According to DFT (PBEsol), monoclinic AgNiCu₂ (Cm) has a density ρ of 9.804 g/cm3, a mean distance to the closest neighbouring atom of 2.522 Å, an a of 8.571 Å, a b of 2.655 Å, a length of lattice vector c of 4.465 Å and a ∠(a, c) of the conventional cell of 101.7 deg.

As measured, HfNi2 (Fd-3m) has a = 6.906 Å (diffraction). According to DFT (PBEsol), C15 HfNi₂ has a density ρ of 12.32 g/cm3, a mean distance to the closest neighbouring atom of 2.555 Å, an a of 6.833 Å and a mean distance between the nickel site and the 6 closest atoms of 2.416 Å.

At the DFT (PBE) level, orthorhombic HfOHCl (Pmm2) shows a density ρ of 6.607 g/cm3, a mean distance to the closest neighbouring atom of 1.724 Å, an a of 3.022 Å, a b of 3.405 Å, a length of lattice vector c of 5.640 Å and a mean distance between the hafnium site and the 6 closest atoms of 2.444 Å.

According to DFT (PBEsol), orthorhombic SrPbZr₂S₆ (Pmm2) has a density ρ of 4.459 g/cm3, a mean distance to the closest neighbouring atom of 2.541 Å, an a of 4.920 Å, a b of 9.882 Å, a length of lattice vector c of 5.129 Å and a mean distance between the strontium site and the 4 closest atoms of 3.108 Å.

When In2CuO4 (I4/mmm) is measured, a = 3.957, c = 12.08 Å (diffraction). According to DFT (PBEsol), tetragonal In₂CuO₄ (I4/mmm) has a density ρ of 7.389 g/cm3, a mean distance to the closest neighbouring atom of 2.060 Å, an a of 3.793 Å, a length of lattice vector c of 11.16 Å and a mean distance between the indium site and the 4 closest atoms of 2.183 Å.

According to r2SCAN meta-GGA, rock-salt YSe (+2.4% biaxial strain in the (001) plane) has a density ρ of 5.601 g/cm3, a mean distance to the closest neighbouring atom of 2.862 Å, a shortest center-to-vertex distance in the Y coordination polyhedron of 2.862 Å, a maximum first-shell Y–neighbour separation r_max of 2.949 Å and an out-of-plane strain normal to (001) of -0.618 %.

According to r2SCAN meta-GGA, orthorhombic GeScBiTe₄ (Cmme) has a density ρ of 6.256 g/cm3, a mean distance to the closest neighbouring atom of 2.962 Å, an a of 8.546 Å, a b of 12.15 Å and a length of lattice vector c of 8.558 Å.

In the lab, WS2 (tungstenite, hexagonal, P63/mmc) shows a density of 7.5 g/cm³ (283 K). According to rev-vdW-DF2, 1T-WS2 (P-3m1) has a density ρ of 7.665 g/cm3, a mean distance to the closest neighbouring atom of 2.429 Å, an a of 3.204 Å, a length of lattice vector c of 6.041 Å and a minimum nearest-neighbour distance for W of 2.429 Å.

When CuScO2 (R-3m) is measured, a = 3.223, c = 17.071 Å (3-layer polytype, powder X-ray diffraction). At the DFT (PBE) level, delafossite CuScO₂ (R3̄m) shows a density ρ of 4.452 g/cm3, a mean distance to the closest neighbouring atom of 1.918 Å, an a of 3.249 Å, a length of lattice vector c of 17.20 Å and a mean distance between the scandium site and the 6 closest atoms of 2.136 Å.

According to DFT (PBE), trigonal CdGeNBi (P3m1) has a density ρ of 6.980 g/cm3, a mean distance to the closest neighbouring atom of 2.208 Å, an a of 4.028 Å, a length of lattice vector c of 6.907 Å and a mean distance between the bismuth site and the 4 closest atoms of 2.838 Å.

According to DFT-LDA, La2TiGaO6 (P4/mmm) has a density ρ of 7.104 g/cm3, a mean distance to the closest neighbouring atom of 2.079 Å, an a of 3.854 Å, a length of lattice vector c of 7.731 Å and a mean distance between the gallium site and the 6 closest atoms of 1.923 Å.

According to DFT (PBE), cubic Mg₇Ta (Fm3̄m) (+2% uniaxial strain along [001]) has a density ρ of 3.441 g/cm3, a mean distance to the closest neighbouring atom of 3.078 Å, a shortest center-to-vertex distance in the Mg coordination polyhedron of 3.078 Å, a maximum first-shell Mg–neighbour separation r_max of 3.120 Å and an average transverse strain of -0.728 %.